We ran DFT-PBE on a sheet of WPI (remark: without LO-TO splitting) and found that its highest Γ-point phonon frequency is 302 cm^-1. We ran PET-OMat-S (machine-learned potential) on trigonal NiPt (P3m1, no. 156) ((112̄0) in-plane biaxial strain of -1.6%) and found that its strain-induced change in total energy is 7.627 meV per atom and its average of the two in-plane principal stresses (tension taken as positive) is -5.614 GPa. When trigonal AuSbTe₂ (P3m1, no. 156) is calculated with DFT-PBEsol, the density of states N(E) averaged over approximately EF ± 0.2 eV is 0.343 states/eV per atom. We ran DFT-r2SCAN on monoclinic Cs₂AlGaS₄ (C2, no. 5) ((001) in-plane biaxial strain of -2.4%) and found that its me* is 0.41 m0. We ran PW91 on orthorhombic WMoIrPt (Pmm2, no. 25) (remark: doubtful: it includes the strain energy of another functional's geometry) and found that its formation energy is -0.31 eV per atom. When tetragonal TlGaSb₂ (P4/mmm, no. 123) (with the lattice vectors of TlGaBi₂) is calculated with DFT-PBE (remark: doubtful), the average Fermi velocity is 8.326 10⁵ m/s. We ran rev-vdW-DF2 on orthorhombic Pb₂InVO₆ (Pmm2, no. 25) ((001) in-plane biaxial strain of +2%) and found that its maximum distance from O to its first-shell neighbors is 2.370 angstrom and its strain component in the direction normal to (001) is -3.448 %. We ran vdW-DF-cx on a sheet of GeSb₂Te₄ (remark: doubtful) and found that its electron affinity (EA) is 4.23 eV. We ran r2SCAN+D3(BJ) on cubic ordered Ga₀.₇₅Al₀.₂₅N (P4̄3m, no. 215) ((001) in-plane biaxial strain of -2%) and found that its strain-induced change in total energy is 8.673 meV per atom and its average of the two in-plane principal stresses (tension taken as positive) is -6.064 GPa. When rhombohedral Li₂BiNbO₆ (R3̄, no. 148) is calculated with revTPSS, the calculated bandgap energy is 1.73 eV. We ran PET-OMAD-S (machine-learned potential) on In2GaAs3 (Imm2) (on the lattice of In2GaSb3) and found that its softest optical mode frequency at q = 0 (negative if unstable) is 59.89 cm^-1. When orthorhombic Cd₃Hg₃Zn₂Se₈ (Cmm2, no. 35) is calculated with DFT-PBEsol, the softest optical mode frequency at q = 0 (negative if unstable) is 21.66 cm^-1. When Co2Ni3Cu3 (P4mm) (-1% biaxial strain in the (110) plane) is calculated with DFT-PBEsol, the lattice parameter a is 2.476 angstrom, the c-axis lattice parameter is 13.90 angstrom, the density ρ is 9.448 g cm⁻³, the average distance from each atom to its closest neighbor is 2.428 angstrom, the smallest first-neighbour distance of nickel is 2.409 angstrom and the maximum distance from Ni to its first-shell neighbors is 2.496 angstrom. We ran DFT-PBE on rhombohedral ordered CdS₀.₈Se₀.₂ (R3m, no. 160) (under an applied pressure of 6 GPa) and found that its me* is 0.12 m0. When a sheet of ordered W₀.₅Mo₀.₅Se₂ (biaxial in-plane strain ε = +1%) is calculated with DFT-PBEsol, the electron affinity (EA) is 3.81 eV. When a sheet of SnSb₂S₂Te₂ (biaxial in-plane strain ε = +2%) is calculated with DFT-PBE (remark: doubtful), the valence band maximum below the vacuum level is 5.20 eV. When monoclinic InGaAl₂O₆ (Cm, no. 8) (-3% strain along [100], no Poisson relaxation) is calculated with HSE06@PBE, the calculated bandgap energy is 4.02 eV. We ran MACE-MPA-0+D3(BJ) (machine-learned potential) on tetragonal ordered Ga₀.₅Al₀.₅Sb (P4̄m2, no. 115) and found that its cell volume per atom is 28.8 Å3/atom. We ran DFT-PBE on tetragonal YCu₄Al₈ (I4/mmm, no. 139) (ε_[110] = -3%, uniaxial) and found that its density of states N(E) averaged over approximately EF ± 0.4 eV is 0.279 states/eV per atom, its strain-induced change in total energy is 7.611 meV per atom and its uniaxial stress (tension positive) is -5.380 GPa. When wurtzite InP (P63mc) is calculated with GFN1-xTB (tight binding), the softest optical mode frequency at q = 0 (negative if unstable) is 46.28 cm^-1. We ran DFT (LDA) on FeCrSiGe (P21) (+1% biaxial strain in the (100) plane) and found that its density of states N(E) averaged over approximately EF ± 0.2 eV is 0.828 states/eV per atom, its spin polarization near EF is -26.58 % and its largest local spin magnetic moment μ_spin is 0.895 μ_B. When CaCuAlSb2 (P3m1) (+1.5% biaxial strain in the (0001) plane, other dimensions held) is calculated with SevenNet-0 (machine-learned potential), the strain-induced change in total energy is 4.384 meV per atom and the average of the two in-plane principal stresses (tension taken as positive) is 1.681 GPa. We ran SevenNet-0 (machine-learned potential) on Ca2LuTaO6 (P4/mmm) (remark: without LO-TO splitting) and found that its highest Γ-point phonon frequency is 828 cm^-1. Experiment gives ScS (Fm-3m) a volume of 17.23 Å³/atom (diffraction). When NaCl-type ScS is calculated with DFT-PBE, the cell volume per atom is 17.8 Å3/atom.